Computed values

According to PBEsol, BaSrZrTiO6 in P4_2/mmc has a volume of 13 Å³ per atom. At the LDA level, SnWSe4 in P-6m2 (with the lattice vectors of SnWS4) shows an electronic DOS in a window of about ±0.2 eV centered on the Fermi energy of 0.336 states/eV per atom. At the r2SCAN level, cotunnite-type ZrO2 (remark: without LO-TO splitting) shows a highest optical phonon frequency at Γ of 691 cm^-1. Experimentally, ZrO2 (monoclinic, P21/c) has a highest zone-centre phonon of 753 cm⁻¹ (powder, Raman spectroscopy). At the PBEsol level, L12 Ni3Pt in Pm-3m shows a volume of 12 Å³ per atom. According to MACE-MPA-0 (machine-learned potential), CdZn3Te4 in P3m1 has a formation enthalpy of -0.5 eV/atom. According to PET-MAD-S 1.6 (machine-learned potential), Al2CuSn in P4mm has a volume of 17 Å³ per atom. At the PBE level, LaPt2Si in R-3m shows a volume of 21 Å³ per atom. According to PBE, L10 PdFe (AFM, alternating (110) planes) has a max. atomic spin moment ms of 2.769 μB. Experiment gives PdFe (P4/mmm) an ordered moment of 3.01 μB (for Fe, extrapolated from room temperature to 0 K, by neutron diffraction). According to LDA, SiGe in P6_3mc (applied [11-20]–[1-100] shear of +4.5%) has a theoretical band gap of 0.0 eV. Experiment gives Si0.5Ge0.5 (alloy, amorphous) an optical gap of 1.45 eV (film, hydrogenated a-Si,Ge:H, about 50 at.% Ge, glow discharge, Tauc plot). According to PET-OMat-S (machine-learned potential), CdHgTe2 in R3m has a volume of 37 Å³ per atom. At the PET-OMAD-S (machine-learned potential) level, Cu2As2S3TeSe2 in Cm (remark: without LO-TO splitting) shows a highest optical phonon frequency at Γ of 350 cm^-1. According to PBEsol, RbLiTaNbO6 in R3m has a polycrystalline transverse sound velocity of 2.730 km s⁻¹ and a ΘD (elastic) of 390.8 K. At the PBE level, ZrTiSe4 in P-4m2 shows a volume of 23 Å³ per atom. Experimentally, ZrTiSe4 (P2/m) has a volume of 23.13 Å³/atom (diffraction). According to SevenNet-0 (machine-learned potential), LuScO3 in P3m1 has a volume of 12 Å³ per atom. At the PBE level, WReO6 in P4/mmm (at 2.5 GPa) shows a relative change in volume ΔV/V0 of -1.031 %. According to PET-OMAD-S (machine-learned potential), WS3 in P4/nmm has a single-crystal elastic constant C44 of 0.96 GPa and a Poisson's ratio (Hill) of 0.279. According to optB86b-vdW, a nanosheet of MoSSe has an IP of 5.7 eV. According to GFN1-xTB (tight binding), Si2GeSn in P-4m2 (+0.5% (110) biaxial strain) has a ΔE vs. the undeformed cell of 0.375 meV atom⁻¹ and a half-trace of the in-plane stress tensor (compression negative) of 0.473 GPa. According to r2SCAN+D3(BJ)+SOC, AlSb in Cmcm (+3% [010] uniaxial strain, lateral dimensions fixed) has an electronic DOS in a window of about ±0.2 eV centered on the Fermi energy of 0.381 states/eV per atom and a longitudinal stress in uniaxial tension (+) or compression (−) of 1.585 GPa. At the revPBE level, Li4Cl3Br in Cmmm shows a volume of 19 Å³ per atom. At the PBEsol0 level, SnSi3 in R3m (+3% uniaxial strain along [0001], other dimensions held) (remark: doubtful: it includes the strain energy of another functional's geometry) shows a ΔE vs. the undeformed cell of 10.27 meV atom⁻¹. According to PBE, Ge3Si5C4 in P3m1 (at p = 1.5 GPa) has a lattice parameter a of 3.421 Å, a lattice parameter c of 17.43 Å, a ρ of 3.819 g cm⁻³, an average nearest-neighbor distance of 2.003 Å, a shortest center-to-vertex distance in the Si coordination polyhedron of 1.877 Å and a d_max from Si to its first coordination shell of 2.359 Å. According to PBEsol, Sr2TiZrO6 in P4/mmm has a volume of 13 Å³ per atom. At the MACE-MPA-0 (machine-learned potential) level, ScGaMgO4 in R3m shows a softest optical mode frequency at q = 0 (negative if unstable) of 113.5 cm^-1.